Calculated properties

* HfZrTi₆O₁₆ (P1): MACE-MPA-0+D3(BJ) (machine-learned potential) formation energy per atom -3.3 eV/atom
* Sn3Ge4Si3 (Cm): LAK (remark: doubtful: it includes the strain energy of another functional's geometry) formation energy per atom 0.1 eV/atom
* MgGeO3 (R32): RPBE+D3 (remark: doubtful: it includes the strain energy of another functional's geometry) formation energy per atom -2.0 eV/atom; vs experiment: MgGeO3 (phase not stated): formation enthalpy = -1208.3 kJ/mol (298 K)
* trilithium arsenide (P6/mmm): PET-OMAD-S+D3(BJ) (machine-learned potential) formation energy per atom -0.5 eV/atom; vs experiment: Li3As (P63/mmc): formation enthalpy = -340 kJ/mol, or -0.881 eV/atom
* SiGe₄C₃ (P4̄3m): DFT (PBE) formation energy per atom 0.6 eV/atom
* YP₂ (Pnma): PET-OMat-S (machine-learned potential) formation energy per atom -1.0 eV/atom
* B2 ruthenium monoaluminide (Pm3̄m): DFT (PBEsol) formation energy per atom -0.6 eV/atom; vs experiment: formation enthalpy = -124 kJ/mol, or -0.643 eV per atom (give or take 0.017, by direct synthesis calorimetry)
* Ge2PBr (Pmn21), sheet, 1 layer: DFT-LDA (remark: doubtful: it includes the strain energy of another functional's geometry) formation energy per atom -0.3 eV/atom
* Ta₃MoO₆ (R3): WC (remark: doubtful: it includes the strain energy of another functional's geometry) formation energy per atom -2.1 eV/atom
* Mg₂CdHg₂S₂Te₃ (Cm): DFT-LDA formation energy per atom -0.6 eV/atom
* SnGe₄STe₄ (R3m): r2SCAN meta-GGA (remark: doubtful: it includes the strain energy of another functional's geometry) formation energy per atom -0.1 eV/atom
* HfSiO4 (I41/amd): DFT (PBE) (remark: doubtful: it includes the strain energy of another functional's geometry) formation energy per atom -3.1 eV/atom; vs experiment: formation enthalpy = -2050.6 kJ/mol (hafnon (zircon structure), 298 K, drop solution calorimetry)